Computed values

- GeBi2Te4 (space group R-3m), sheet, 1 layer: r²SCAN+rVV10 ionization potential 5.4 eV
- TaC, film, in (110) orientation,, about 8 Å thick, with Nb for the outermost Ta: PBEsol work function Φ 4.0 eV
- monoclinic MnCdV$_{2}$O$_{7}$ (space group C2, #5): PBEsol0 net spin moment 0.5 μB/atom
- trigonal InAs (space group P3m1, #156), neutral As vacancy, under +2% of biaxial strain in the (0001) plane, 36-atom cell: PBEsol average outward displacement of the defect's nearest neighbors -0.182 Å, maximum host-atom displacement 0.712 Å
- VWN2 (space group Imm2), (100) surface, 5.7 Å film: r²SCAN near-Fermi-level density of states (DOS, window half-width ≈ 0.2 eV) 0.647 states/eV per atom
- trigonal Cd$_{3}$HgS$_{4}$ (space group P3m1, #156), neutral Hg-on-Cd antisite (site 3 of 3), 32-atom cell: PBEsol average outward displacement of the defect's nearest neighbors 0.019 Å, maximum host-atom displacement 0.029 Å
- millerite (NiS), neutral Ni-on-S antisite, 30-atom cell: PBEsol near-Fermi-level density of states (DOS, window half-width ≈ 0.4 eV) 0.587 states/eV per atom
- Ga3SeS2 (space group C2/m): SevenNet-l3i5+D3(BJ) (machine-learned potential) Hill shear modulus 13.91 GPa, Hill-averaged Young's modulus 37.23 GPa
- trigonal ZrTe$_{2}$ (space group P$\bar{3}$m1, #164), neutral Zr vacancy, 27-atom cell: PBE+D3(BJ) near-Fermi-level density of states (DOS, window half-width ≈ 0.4 eV) 0.366 states/eV per atom
- 4H-SiC (space group P6$_{3}$mc, #186), In atom occupying a Si lattice site (site 2 of 2), 1 in 16: PET-OMat-S (machine-learned potential) substitutional energy 4.3 eV
- orthorhombic Ca$_{2}$CuO$_{3}$ (space group Immm, #71), (010)-oriented surface, 5.7 Å film: revPBE near-Fermi-level density of states (DOS, window half-width ≈ 0.2 eV) 0.359 states/eV per atom
- rhombohedral GaAlPSb (space group R3m, #160), (11$\bar{2}$0)-oriented surface, 8.2 Å film: SevenNet-0 (machine-learned potential) E$_{surf}$ 0.4 J m⁻²
- rhombohedral Zr$_{3}$CN (space group R3c, #161), neutral native N interstitial, 30-atom cell, from the pure elements: r²SCAN defect formation enthalpy ΔH$_{f}$ -3.8 eV
- monoclinic SnGeSe$_{2}$ (space group P2$_{1}$/m, #11), two-dimensional structure, 2 layers: LDA ionization potential 4.7 eV
- monoclinic SiMo$_{4}$Ge$_{7}$ (space group Pm, #6): PBE near-Fermi-level density of states (DOS, window half-width ≈ 0.4 eV) 0.139 states/eV per atom
- cubic CdHg$_{3}$Te$_{4}$ (space group P$\bar{4}$3m, #215), neutral Cd vacancy, 32-atom cell, from the pure elements: PBEsol (remark: doubtful) defect formation enthalpy ΔH$_{f}$ 1.8 eV
- monoclinic In$_{2}$Al$_{2}$N$_{3}$As (space group Cm, #8), (010)-oriented surface, 5.3 Å film: PET-MAD-S 1.6+D3(BJ) (machine-learned potential) E$_{surf}$ 1.2 J m⁻²
- tetragonal Si$_{3}$CGe$_{2}$ (space group I$\bar{4}$m2, #119), (100)-oriented surface, 5.5 Å film, hydrogen-capped: PET-MAD-S 1.6 (machine-learned potential) E$_{surf}$ with the bulk solid and H$_{2}$ molecules as reference states -0.043 J m⁻²
- Ag6SnSb (space group Pmm2), neutral Ag vacancy (site 1 of 4), 32-atom cell, from the pure elements: PBE defect formation enthalpy ΔH$_{f}$ 0.2 eV
- Hf2TiCN2 (space group P3m1), neutral N vacancy (next to 6 Hf), 24-atom cell, from the pure elements: PBE (remark: doubtful: it includes the strain energy of another functional's geometry) defect formation enthalpy ΔH$_{f}$ 3.6 eV
- EuGe2-type CaSi$_{2}$: PBE heat of formation -0.4 eV/atom [experiment: CaSi2 (6-layer polytype, R-3m): formation enthalpy = -113.4 kJ/mol (powder, 298 K, Knudsen effusion mass spectrometry and microbalance)]
- ScGaZnO4 (space group R3m), (11-20) surface, 6.5 Å film: PBEsol ionization potential 6.2 eV
- BiScSTe2, Zn substituting for Sc in a sheet, 25% Zn: PBE (remark: doubtful: the moment doesn't fit the electron count, so bands are partly filled on this k-mesh) cell spin magnetic moment 0.553 μ_B, largest on-site spin moment 0.060 μ_B
- monoclinic Ta$_{2}$SSe$_{3}$ (space group Pm, #6), two-dimensional structure, 1 layer: PBE+D3(BJ) (remark: doubtful) work function Φ 5.5 eV